Simulation summary

With PBEsol, we obtain for HfZr₃Se₈ (R-3m, rhombohedral) an energy of formation of -1.08 eV/atom. With PBEsol, we obtain for YSc₄N₅ (R-3m, rhombohedral) an energy of formation of -2.02 eV/atom. With LDA, we obtain for TiSiC₂ (P6₃mc, hexagonal) (remark: doubtful: it includes the strain energy of another functional's geometry) an energy of formation of -0.06 eV/atom. With PBE, we obtain for CsLuScCAs (P4mm) (remark: doubtful: it includes the strain energy of another functional's geometry) an energy of formation of -0.41 eV/atom. With PBE, we obtain for ZrC₂O₆ (C222, orthorhombic) an energy of formation of -1.62 eV/atom. Calculations on BaLaSi₄ (P2/m, monoclinic) with r2SCAN+D3(BJ) (remark: doubtful: it includes the strain energy of another functional's geometry) yield an energy of formation of -0.52 eV/atom. With rev-vdW-DF2, we obtain for Si₅Ge₄Sn (R3m, rhombohedral) (remark: doubtful: it includes the strain energy of another functional's geometry) an energy of formation of 0.07 eV/atom. With PBEsol, we obtain for Zr₂NbN₃ (Cmcm, orthorhombic) (remark: doubtful: it includes the strain energy of another functional's geometry) an energy of formation of -1.70 eV/atom. With PBE, we obtain for Pt5NiSn5 (P21/m) an energy of formation of -0.40 eV/atom. Calculations on NaLaTi₂Se₆ (P4/mmm, tetragonal) with MACE-MPA-0 (machine-learned potential) yield an energy of formation of -1.18 eV/atom. With LDA, we obtain for MoReSn2S8 (P3m1) (remark: doubtful: it includes the strain energy of another functional's geometry) an energy of formation of -0.42 eV/atom. Calculations on Ni2SbTe2 (P63/mmc) with r²SCAN (remark: doubtful: it includes the strain energy of another functional's geometry) yield an energy of formation of -0.28 eV/atom. Calculations on Si₂N₂O (Imm2, orthorhombic) with PBEsol yield an energy of formation of -1.74 eV/atom. In experiments on Si2N2O (Cmc21), the formation enthalpy is -888 kJ/mol (powder, 298.15 K, Knudsen-cell mass spectrometry). Calculations on MgCo₆P₄ (P-6m2, hexagonal) with r²SCAN yield an energy of formation of -0.56 eV/atom. Calculations on lithium niobate-type MgTiO₃ with SCAN (remark: doubtful: it includes the strain energy of another functional's geometry) yield an energy of formation of -3.32 eV/atom. In the lab, MgTiO3 (R-3) shows a formation enthalpy of -1576.2 kJ/mol, or -3.2672 eV/atom. Calculations on SnGeBiSb₃Te₈ (Pm, monoclinic) with r²SCAN yield an energy of formation of -0.01 eV/atom. With PET-OMat-S (machine-learned potential), we obtain for IrCoNi₂Al₄ (Pmmm, orthorhombic) an energy of formation of -0.70 eV/atom. Calculations on TaW₄ (C2/m, monoclinic) with TPSS (remark: doubtful: it includes the strain energy of another functional's geometry) yield an energy of formation of -0.06 eV/atom. Calculations on ZnSiO₃ (R3m, rhombohedral) with rev-vdW-DF2 yield an energy of formation of -1.81 eV/atom. As measured, ZnSiO3 (phase not stated) has a formation enthalpy of -1263 kJ/mol (298 K). Calculations on Mg₃P₂ (P-3m1, trigonal) with WC yield an energy of formation of -0.68 eV/atom. Experimentally, Mg3P2 (Ia-3) has a formation enthalpy of -464 kJ/mol (298 K). With MS2, we obtain for Ge₄SSe₂Te (Pm, monoclinic) (remark: doubtful: it includes the strain energy of another functional's geometry) an energy of formation of -0.15 eV/atom. Calculations on Na₅Cl₄Br (I4/mmm, tetragonal) with PBEsol yield an energy of formation of -1.81 eV/atom. Calculations on Si₃GeSn₂ (Cm, monoclinic) with RPBE (remark: doubtful: it includes the strain energy of another functional's geometry) yield an energy of formation of 0.13 eV/atom. Calculations on SnSi₄Ge₅ (Cm, monoclinic) with PBEsol yield an energy of formation of 0.04 eV/atom.